Simulation summary

According to r2SCAN meta-GGA, Al2 B3 In3 P8 in P222, no. 16 has an orientationally averaged effective hole mass (harmonic average) of 0.261 m_e. According to MS2, Mg1 Se3 Sr2 in P-3m1, no. 164 (in the unit cell of Sr₂MgS₃) has an orientationally averaged effective hole mass (harmonic average) of 0.414 m_e. At the r2SCAN meta-GGA level, LiYTi2O6 in R3 (on the lattice of LiScTi2O6) (remark: doubtful) shows an orientationally averaged effective hole mass (harmonic average) of 2.856 m_e. According to DFT (PBEsol), Pb2ZrO2Se2 in I4/mmm has an orientationally averaged effective hole mass (harmonic average) of 0.260 m_e. At the DFT (PBEsol) level, Al2 O6 Sn1 Zn1 in R3, no. 146 shows an orientationally averaged effective hole mass (harmonic average) of 1.971 m_e and an optical transition energy (median) of 9.946 eV. At the WC level, huebnerite MnWO₄ shows an orientationally averaged effective hole mass (harmonic average) of 0.882 m_e and a highest spin magnetic moment among all atomic sites of 4.378 μ_B. Measurements on it find an ordered moment of 4.5 μB (wolframite, monoclinic P2/c, for Mn, 9 K, neutron diffraction). According to r2SCAN+rVV10, K4 Nb1 O12 Ta3 in Im-3m, no. 229 (remark: doubtful) has an orientationally averaged effective hole mass (harmonic average) of 1.452 m_e. According to r2SCAN meta-GGA, Cl1 H1 O1 Sr1 in P6₃mc, no. 186 (remark: doubtful) has an orientationally averaged effective hole mass (harmonic average) of 4.573 m_e. According to r2SCAN meta-GGA, SrMg3PbN4 in P-1 (P1 order with 27% unlike pairs) (remark: doubtful) has an orientationally averaged effective hole mass (harmonic average) of 1.606 m_e. At the GFN1-xTB (tight binding) level, Si in C2/m, no. 12 (+3.6% biaxial (010) strain at constant perpendicular cell length) shows an orientationally averaged effective hole mass (harmonic average) of 0.385 m_e, a strain energy E_s of 27.38 meV/atom and a mean in-plane stress σ_∥ (positive = tensile) of 4.779 GPa. Experiment gives unstrained Si (Fd-3m) a hole mass of 0.49 m_e (300 K). According to r2SCAN meta-GGA, Mg2InSbN4 in Pmn21 has an orientationally averaged effective hole mass (harmonic average) of 0.520 m_e. At the r2SCAN meta-GGA level, Al2 Ga2 S5 Se1 in C2, no. 5 (+1.5% biaxial (001) strain at constant perpendicular cell length) shows an orientationally averaged effective hole mass (harmonic average) of 0.670 m_e and a mean in-plane stress σ_∥ (positive = tensile) of 3.390 GPa.